First-principles data

With LDA, we obtain for MnRuAs (P-62m, hexagonal) (at 6 GPa) a net magnetization of 1.22 Bohr magnetons per atom. When MnRuAs (P-62m) at ambient pressure is measured, the net moment is 1.32 μB/atom (from the saturation magnetisation).

Calculations on ordered VS0.5Se1.5 (P3m1, trigonal) (+1% biaxial strain in the (0001) plane) with PBE+D3(BJ) yield a net magnetization of 0.28 Bohr magnetons per atom.

With r2SCAN, we obtain for TmHg (Pm-3m, cubic) a net magnetization of 0.78 Bohr magnetons per atom.

Calculations on CoCu (P63/mmc) with PBEsol yield a net magnetization of 0.77 Bohr magnetons per atom.

With LDA, we obtain for perovskite-type GdRh3B (-3.6% uniaxial strain along [001]) a net magnetization of 1.40 Bohr magnetons per atom. In experiments on unstrained GdRh3B (cubic perovskite, Pm-3m), the saturation moment per atom is 1.374 μB (ceramic, 2 K, isothermal magnetisation).

With PBE+U, we obtain for Mn2TiSnO6 (R3, rhombohedral) a net magnetization of 0.00 Bohr magnetons per atom.

Calculations on olivine lithium manganese arsenate with PBE+U yield a net magnetization of 0.00 Bohr magnetons per atom.

With PBE, we obtain for SrCaVO4 (I4mm) a net magnetization of 0.12 Bohr magnetons per atom.

With LDA, we obtain for Fe4N (tetrairon mononitride) (P-43m, cubic) a net magnetization of 1.32 Bohr magnetons per atom. As measured, Fe4N (Pm-3m) has a saturation moment per atom of 1.78 μB (0 K, absolute saturation).

Calculations on NaY2FeO6 (R-3, rhombohedral) (+3% uniaxial strain along [0001], other dimensions held) with r2SCAN yield a net magnetization of 0.30 Bohr magnetons per atom.

Calculations on NiFe (C2/m) (+3% uniaxial strain along [010]) with PBE yield a net magnetization of 1.63 Bohr magnetons per atom. Experiment gives unstrained Fe0.5Ni0.5 (alloy, Fm-3m) a saturation moment per atom of 1.65 μB (magnetisation).

With PBEsol, we obtain for HfCrN2 (P-6m2) a net magnetization of 0.42 Bohr magnetons per atom.

With PBEsol, we obtain for a sheet of VNbTe4 a net magnetization of 0.29 Bohr magnetons per atom.

Calculations on LaScNiO4 (I4mm, tetragonal) (at 6 GPa) with revTPSS yield a net magnetization of 0.06 Bohr magnetons per atom.

With PBE, we obtain for CoAg2Cu (Ama2, orthorhombic) (-2% uniaxial strain along [010]) a net magnetization of 0.37 Bohr magnetons per atom.

Calculations on Fe2CoNi (P2/m, monoclinic) (+2% uniaxial strain along [010]) with LDA yield a net magnetization of 1.92 Bohr magnetons per atom.

Calculations on Fe2PtNi9 (Cmmm, orthorhombic) (+1.6% uniaxial strain along [100], other dimensions held) with PBEsol yield a net magnetization of 0.95 Bohr magnetons per atom.

Calculations on VOTe (Cmmm, orthorhombic) (on the lattice of VOSe) with PBEsol yield a net magnetization of 0.29 Bohr magnetons per atom.

With PBEsol, we obtain for RuMnO4 (Cmmm) (remark: doubtful) a net magnetization of 0.27 Bohr magnetons per atom.

Calculations on Mn3Ru3Ge2 (Amm2, orthorhombic) with PW91 yield a net magnetization of 0.93 Bohr magnetons per atom.

Calculations on AgFe6VO12 (P-1, triclinic) with r2SCAN yield a net magnetization of 0.00 Bohr magnetons per atom.

With WC, we obtain for Fe9Ga2Al (I4/mmm, tetragonal) a net magnetization of 1.56 Bohr magnetons per atom.

Calculations on GaVCGe (R3m) with PBEsol yield a net magnetization of 0.10 Bohr magnetons per atom.

Calculations on rutile iron difluoride (P42/mnm, tetragonal) (-1% biaxial strain in the (001) plane) with HSE06 yield a net magnetization of 0.00 Bohr magnetons per atom. As measured, FeF2 (amorphous) has a saturation moment per atom of 1.3 μB (film, approximate; saturated at high field, below 21 K, magnetization).